Simulation summary

CdSb2O4 in P42/mbc, #135, temperature: 900, carriers: holes, doping: 19
functional: r²SCAN's bands with HSE06's correction to the gap (with spin-orbit coupling)
computed SOC-corrected band gap: 3.71 eV

rutile-type SiO2, temperature: 300, bands: hse06, carriers: electrons, doping: 19
functional: derived from HSE06 and from r²SCAN's bands fitted to HSE06's (with spin-orbit coupling)
computed SOC-corrected band gap: 7.66 eV
experiment: optical gap = 8.75 eV (single crystal, 290 K, optical absorption threshold)

Mn6Ti5Ge7O30 in P-1
functional: r²SCAN+U
computed SOC-corrected band gap: 2.64 eV

TiGe7O16 in Cmmm, #65
functional: HSE06
computed SOC-corrected band gap: 3.91 eV
ρ: 5.97 g/cc
signed distance to the hull of all other phases (positive above): 17 meV/atom

CO2 in P42/mnm, #136, temperature: 300, bands: hse06, carriers: electrons, doping: 19
functional: derived from HSE06 and from r²SCAN's bands fitted to HSE06's (with spin-orbit coupling)
computed SOC-corrected band gap: 8.40 eV

MnGe7O16 in Immm, #71
functional: HSE06
computed SOC-corrected band gap: 3.31 eV
ρ: 6.12 g/cc
signed distance to the hull of all other phases (positive above): 1 meV/atom

CsSbTeO6 in Imma, #74, temperature: 300, bands: hse06, carriers: electrons, doping: 19
functional: derived from HSE06 and from r²SCAN's bands fitted to HSE06's (with spin-orbit coupling)
computed SOC-corrected band gap: 2.62 eV

Ca2Hg2Ti3GeO12 in P21/c, #14
functional: r²SCANh
computed SOC-corrected band gap: 3.48 eV
ρ: 6.75 g/cc
signed distance to the hull of all other phases (positive above): 50 meV/atom

TlNi3ScHf3Te8 in Cm, #8
functional: HSE06
computed SOC-corrected band gap: 0.38 eV

Cs6PdTa4Cl4F24 in P-1, #2
functional: HSE06
computed SOC-corrected band gap: 3.39 eV

CdGa18P18S in P1, #1
functional: r²SCANh
computed SOC-corrected band gap: 2.30 eV
ρ: 4.19 g/cc
signed distance to the hull of all other phases (positive above): 22 meV/atom

Cu4Mg3MoO8 in R-3m
functional: r²SCAN+U
computed SOC-corrected band gap: 0.70 eV

MgCdSn2O6 in R3, temperature: 300, bands: hse06, carriers: electrons, doping: 19
functional: derived from HSE06 and from r²SCAN's bands fitted to HSE06's (with spin-orbit coupling)
computed SOC-corrected band gap: 3.54 eV

Sr2La2TaNbV2O12 in Pc, #7
functional: r²SCAN+U
computed SOC-corrected band gap: 1.09 eV

LiAlW4Si7N16 in R3m, #160
functional: HSE06
computed SOC-corrected band gap: 2.74 eV

GaO in Pbca, #61, temperature: 300, bands: hse06, carriers: electrons, doping: 19
functional: derived from HSE06 and from r²SCAN's bands fitted to HSE06's (with spin-orbit coupling)
computed SOC-corrected band gap: 3.11 eV

Co4Ge3Sb6Te3 in R-3, temperature: 300, carriers: electrons, doping: 19
functional: r²SCAN's bands with HSE06's correction to the gap (with spin-orbit coupling)
computed SOC-corrected band gap: 0.94 eV

zinc-blende BSb, temperature: 300, carriers: electrons, doping: 19
functional: r²SCAN's bands with HSE06's correction to the gap (with spin-orbit coupling)
computed SOC-corrected band gap: 1.13 eV

GdFe3O6 in P21/c, #14
functional: HSE06
computed SOC-corrected band gap: 2.80 eV

Na2W2O7 in C2
functional: r²SCANh
computed SOC-corrected band gap: 3.92 eV
signed distance to the hull of all other phases (positive above): 30 meV/atom

Ba2AuP in Fm-3m, #225, temperature: 600, carriers: holes, doping: 19
functional: r²SCAN's bands with HSE06's correction to the gap (with spin-orbit coupling)
computed SOC-corrected band gap: 1.00 eV

CdZn3Si4As8 in P-4
functional: r²SCANh
computed SOC-corrected band gap: 1.81 eV
ρ: 4.82 g/cc
signed distance to the hull of all other phases (positive above): 10 meV/atom

YAu8Sc7S16 in Pm, #6
functional: r²SCANh
computed SOC-corrected band gap: 2.34 eV
ρ: 6.10 g/cc
signed distance to the hull of all other phases (positive above): 67 meV/atom

GaGeO2N in C2/m, #12, temperature: 300, bands: hse06, carriers: electrons, doping: 19
functional: derived from HSE06 and from r²SCAN's bands fitted to HSE06's (with spin-orbit coupling)
computed SOC-corrected band gap: 3.72 eV